| formula | symmetry | system | experimental value | theory | V/N [Å3/atom] |
|---|---|---|---|---|---|
| ordered In0.75Ga0.25P0.5As0.5 | P3m1, #156 | - | - | PBEsol | 25 |
| SrC2-II | C2/c | -2% uniaxial strain along [001] | unstrained SrC2 (C2/c): volume 19.25 Å³/atom (diffraction) | MACE-MPA-0+D3(BJ) (machine-learned potential) | 19 |